Simulation summary

wurtzite zinc(II) sulfide (space group #186); HSE06+D3; ε(0): 7.8 [observed: ZnS (phase not stated): static permittivity 8.7 (polycrystal, static (0 Hz))]
lead tetraborate (space group #31), single point on the r2SCAN geometry; RPA; enthalpy of formation: -2.47 eV/atom [observed: formation enthalpy -2858 kJ/mol, or -2.468 eV/atom (298 K)]
Bi7O5F11 (space group #5); BEEF-vdW (remark: it relaxed far from the starting structure); lattice constant a: 13.758 angstrom; b: 5.725 angstrom; c lattice constant: 9.401 angstrom; β: 96.14 deg [observed: a = 13.524, b = 5.529, c = 9.189 Å (293 K, powder X-ray diffraction, on the paper's own axes)]
defect stannite HgIn2Te4; BEEF-vdW; enthalpy of formation: -0.26 eV/atom